{"compound": "MgHgZnS3", "space_group": "C2", "system": "Au_Hg center, 1 in 5", "method": "DFT (PBEsol)", "remark": "doubtful: it relaxed to a cell whose proportions differ from the given one's by over 8%", "calculated maximum bandgap in the neighbourhood of the Fermi energy [eV]": 0.818, "calculated energy gap between occupied and unoccupied states [eV]": 0.000}
{"compound": "(010)-oriented Zr2S3 surface", "space_group": "C2/m", "system": "21.4 Å film", "method": "HSE06 hybrid DFT", "remark": "doubtful: it includes the strain energy of another functional's geometry", "E_surf [J/m²]": 0.7}
{"compound": "FeWO4Cl", "space_group": "P4/nmm", "method": "r²SCAN+rVV10", "remark": "not the ground state", "lattice constant a [Å]": 6.671, "length of lattice vector c [Å]": 5.261, "experiment": "a = 6.677, c = 5.27 Å (diffraction)"}
{"compound": "K4Li3AgSe4", "space_group": "I-42m", "method": "PET-MAD-S 1.6 (machine-learned potential)", "enthalpy of formation [eV/atom]": -1.3}
{"compound": "LaY2Ga6", "space_group": "P-31m", "system": "Al substituting for Ga, 1 in 18", "method": "DFT-LDA", "remark": "doubtful: it includes the strain energy of another functional's geometry", "substitution energy [eV]": 0.3}
{"compound": "(100)-oriented CaZrV2O8 surface", "space_group": "I-4m2", "system": "7.0 Å film", "method": "SG4", "electron affinity [eV]": 4.4}
{"compound": "(010)-oriented ordered Cd0.8Hg0.2S0.8Te0.2 surface", "space_group": "Cm", "system": "8.4 Å film", "method": "r²SCAN+rVV10", "calculated smallest direct gap [eV]": 1.733}
{"compound": "(110)-oriented Ag4Cu surface", "space_group": "P4/nmm", "system": "8.1 Å film", "method": "r²SCAN+D3(BJ)", "E_surf [J/m²]": 1.5}
{"compound": "PbO", "space_group": "P63mc", "method": "r²SCAN+rVV10", "harmonic average of the effective mass of holes over crystal directions [m0]": 1.261}
{"compound": "SeS2", "space_group": "P1", "system": "In_Se center (site 1 of 2), 1 in 12", "method": "HSE03", "calculated maximum bandgap in the neighbourhood of the Fermi energy [eV]": 0.864, "calculated energy gap between occupied and unoccupied states [eV]": 0.447, "largest local magnetic moment (spin contribution) [μ_B]": 0.175}
{"compound": "MgHgZn2S4", "space_group": "Cm", "method": "HSE06 hybrid DFT", "mean atomic volume [Å³ per atom]": 22}
{"compound": "LaPd2Ga", "space_group": "R-3m", "method": "TM", "density of states within about 0.2 eV of the Fermi energy [states/eV per atom]": 0.552, "mean carrier speed at the Fermi energy [10⁵ m/s]": 5.146}
{"compound": "BaZn", "system": "(110)-oriented film, about 11 Å thick", "method": "r2SCAN meta-GGA", "density of states within about 0.2 eV of the Fermi energy [states/eV per atom]": 0.933}
{"compound": "(10-11)-oriented CoAs2O6 surface", "space_group": "P-31m", "system": "9.1 Å film", "method": "DFT (PBEsol)", "remark": "not the ground state", "E_vac − E_VBM [eV]": 6.0}
{"compound": "Cd2Zn4SSe5", "space_group": "Cm", "system": "Al_Zn center (site 4 of 4), 1 in 12", "method": "WC", "remark": "doubtful: it includes the strain energy of another functional's geometry", "substitution energy [eV]": 0.7}
{"compound": "wolframite-type NiMoO4", "space_group": "P2/c", "system": "Ta substituting for Ni, 1 in 4", "method": "TM", "remark": "not the ground state; doubtful", "total spin magnetic moment of the cell [μ_B]": 3, "largest local magnetic moment (spin contribution) [μ_B]": 1.450}